Computed values

Compound; Symmetry; Case; experimental value; Method; Result
VCoAs; Pnma; (001) surface, 6.8 Å film; -; PBEsol+DMFT; "maximum PM-phase persistent d-shell moment 1.366 Bohr magnetons; largest equal-time local magnetic moment of any d shell 2.322 Bohr magnetons; quasiparticle mass renormalization 2.101"
tetragonal BaAl2Ge2; No. 139; (101)-oriented surface, slab thickness = 16.1 Å; -; SevenNet-l3i5 (machine-learned potential); γ_surf 0.48 J/m^2
Mg4La3Sc; P4/mmm; neutral La vacancy (next to 6 La and 8 Mg), 32-atom cell; -; r²SCAN; density of states N(E) averaged over approximately E_F ± 0.4 eV 1.088 states/eV per atom
monoclinic Nb3Ni5Sb5; No. 5; neutral nickel-on-niobium antisite (site 2 of 2), 26-atom host supercell, chemical potentials taken from the elemental phases; -; r2SCAN+rVV10; E_f 2.59 eV
orthorhombic Sc2GaAl2N5; No. 44; neutral gallium-site vacancy, calculated in a cell of 50 atoms; -; HSE; "mean radial displacement of the defect's first coordination shell (positive outward) 0.295 Å; largest displacement magnitude among host-lattice atoms 0.311 Å"
Ag3PO4; R3c; neutral Ag vacancy, 32-atom cell, from the pure elements; -; r²SCAN; E_f 0.81 eV
AgCuGa4; P4/mmm; (101) surface, 10.2 Å film; -; r2SCAN+rVV10; electron work function 4.41 eV
cubic TlMnCl3; -; bromine atom occupying a chlorine lattice site, sublattice concentration 1/18; -; r²SCAN; substitutional energy 0.47 eV
cubic Sc3MgO; No. 221; -; -; HSE; bulk modulus K 91 GPa
hexagonal SrPtZn; No. 189; (10-10)-oriented surface, slab thickness = 18.8 Å; -; r2SCAN+SOC; electron work function 2.24 eV
SnTaO3; C2; -; SnTaO3 (Pm-3m): volume 11.68 Å³/atom (diffraction); MACE-MPA-0 (machine-learned potential); volume per atom 17.7 Å^3/atom
orthorhombic LaOs2B2; No. 70; -; -; HSE12s; density of states N(E) averaged over approximately E_F ± 0.4 eV 0.323 states/eV per atom